CuGaO2 (copper gallium oxide) (space group P3m1), pressurized to 6 GPa by PBE+D3 → average electron speed at the Fermi level 1.054 10⁵ m/s
MoReS4 (molybdenum rhenium sulfide), free-standing 2D crystal, isotropic in-plane strain of +3% by MACE-MPA-0 (machine-learned potential) → strain energy E_s 31.76 meV atom⁻¹, mean normal membrane stress (tension positive) 5.187 N/m
bcc Ta by AM05 → density of states within about 0.2 eV of the Fermi energy 1.362 states/eV per atom, average electron speed at the Fermi level 5.885 10⁵ m/s
In2AlGaMg2O8 (space group Pm), +1% uniaxial strain along [001] by PBE → strain energy E_s 0.574 meV atom⁻¹, applied uniaxial stress (σ > 0 for tension) 1.714 GPa
PbZnSeTe (space group Pmm2) by BLYP+D3 → ΔE_f -0.5 eV/atom
YMn2SbO6 (space group R3) by r²SCAN → magnetization M 0.0 Bohr magnetons per atom
Co8Si3Ge (space group Pm), spins ferromagnetic by PBE → magnetization M 0.2 Bohr magnetons per atom
PbSi4Ge5 (space group I-4m2), +2% (001) biaxial strain by GFN1-xTB (tight binding) (remark: doubtful: the gap is so narrow that the bands may be crossed or inverted) → calculated E_g^dir 0.096 eV
InS (indium sulfide) (space group R3m) by PBE+D3(BJ) → calculated E_g^dir 0.755 eV [observed: InS (orthorhombic, Pnnm): smallest direct gap = 2.58 eV (single crystal, 10 K, optical absorption)]
TaVN2 (space group P4/mmm) by LDA → mass per unit volume 11.50 g/cm3, mean nearest-neighbour (NN) spacing 2.104 Å, lattice parameter along the a axis 2.987 Å, lattice constant c 4.208 Å, mean V-site bond distance (CN = 6) 2.109 Å
HfCl3 (hafnium chloride) (space group P63/mcm) by LDA (remark: doubtful) → density of states within about 0.2 eV of the Fermi energy 0.383 states/eV per atom
stannite Cu2HgSnS4 by LDA → volume per atom 20 A^3/atom
CdBe4S5 (cadmium beryllium sulfide) (space group R3m) by PET-OMAD-S (machine-learned potential) → incompressibility 81 GPa
BaSrZrHfO6 (space group Pmmm), pressurized to 2.5 GPa by PBEsol → lattice parameter along the a axis 4.122 Å, b-axis length 5.832 Å, lattice constant c 5.835 Å, mass per unit volume 6.992 g/cm3, mean nearest-neighbour (NN) spacing 2.226 Å, minimum first-shell distance around Sr 2.897 Å
wurtzite CdS by AM05 → calculated energy band gap 1.2 eV [observed: band gap = 2.42 eV (bulk)]
HfZr4CN4 (space group R3m) by PET-MAD-S 1.6 (machine-learned potential) → polycrystalline shear modulus in the Voigt-Reuss-Hill approximation 141.7 GPa, isotropic Young's modulus in the Voigt–Reuss–Hill (VRH) scheme 346.4 GPa, elastic modulus C11 391.3 GPa, elastic modulus C12 107.8 GPa, elastic modulus C13 130.2 GPa, elastic modulus C33 353.1 GPa
Ta2W2C3N (space group Fmm2) by PBE → ΔE_f -0.4 eV/atom
VSnSe4 (vanadium tin selenide) (space group P-3m1), +1% [11-20] uniaxial strain by PBE+D3(BJ) → density of states within about 0.4 eV of the Fermi energy 0.485 states/eV per atom, near-E_F spin polarization 70.26 %, maximum local spin moment 1.340 μ_B, strain energy E_s 0.438 meV atom⁻¹, applied uniaxial stress (σ > 0 for tension) 0.671 GPa
Sb2OS2, free-standing 2D crystal by HSE06 → VBM depth below vacuum 5.9 eV
Mg2STe (space group P3m1) by LDA (remark: doubtful; without LO-TO splitting) → highest-frequency Γ mode without LO–TO splitting 355 cm-1
ZnMnF5 (zinc manganese fluoride) (space group C2/c) by PBE+U → lattice parameter along the a axis 8.795 Å, b-axis length 6.058 Å, lattice constant c 8.034 Å, conventional unit cell angle β 118.9 degrees
zinc blende ZnSe (space group F-43m), +0.5% (001) biaxial strain by PBEsol (remark: without LO-TO splitting) → highest-frequency Γ mode without LO–TO splitting 208 cm-1 [observed: unstrained ZnSe (zinc blende, F-43m): highest zone-centre phonon = 205 cm⁻¹ (powder, 300 K, Raman scattering)]
β-InSe by LDA → min. optical phonon freq. at Γ (imag. as negative) 17.22 cm-1
Rb (space group Im-3m) by WC → calculated energy band gap 0.0 eV [observed: band gap = 0 eV (a metal, no gap)]
Sb2V4O11 (space group C2/m) by PBE+U → volume per atom 12 A^3/atom
Au-Zn-Al compound AuZnAl (space group F-43m) by SevenNet-l3i5 (machine-learned potential) → polycrystalline shear modulus in the Voigt-Reuss-Hill approximation 8.40 GPa, isotropic Young's modulus in the Voigt–Reuss–Hill (VRH) scheme 24.41 GPa, elastic modulus C11 94.45 GPa, elastic modulus C12 80.73 GPa, elastic modulus C44 9.63 GPa, Hill-averaged Poisson ratio 0.452
Al3P2As (space group P3m1) by SevenNet-l3i5 (machine-learned potential) → polycrystalline shear modulus in the Voigt-Reuss-Hill approximation 37.90 GPa, isotropic Young's modulus in the Voigt–Reuss–Hill (VRH) scheme 98.28 GPa, elastic modulus C11 142.6 GPa, elastic modulus C12 57.42 GPa, elastic modulus C13 44.67 GPa, elastic modulus C33 146.9 GPa
KBiZr2O6 (potassium bismuth zirconium oxide) (space group Pmm2), +2.4% [010] uniaxial strain by PBE → longest Zr–neighbour distance in the first coordination sphere 2.277 Å, mean strain normal to the load axis -0.734 %
Y-Pt-In-Bi compound YPt2InBi (space group P4/nmm) by r²SCAN → volume per atom 23 A^3/atom
NbSiC2 (space group R3m) by PET-MAD-S 1.6 (machine-learned potential) → volume per atom 12 A^3/atom
WO3 (tungsten oxide) (space group Pm-3m), -0.5% [110] uniaxial strain by PBE → volume per atom 14 A^3/atom [observed: unstrained WO3 (P21/c): volume = 13.22 Å³/atom (diffraction)]
FeCo2Ni (space group P4/mmm), +3.6% biaxial strain in the (001) plane by PBEsol → lattice parameter along the a axis 2.532 Å, lattice constant c 6.759 Å, mass per unit volume 8.903 g/cm3, mean nearest-neighbour (NN) spacing 2.456 Å, minimum first-shell distance around Fe 2.474 Å, longest Fe–neighbour distance in the first coordination sphere 2.532 Å